Task: estimate the PET-OMat-S (machine-learned potential) result for ordered MnSb0.5As0.5 in P-6m2.
Answer: atomic volume 18 Å³/atom

Task: estimate the DFT (PBEsol) result for corundum-type gallium(III) oxide.
Answer: atomic volume 10 Å³/atom
Measurements on Ga2O3 (C2/m) find a volume of 10.44 Å³/atom (273 K, diffraction).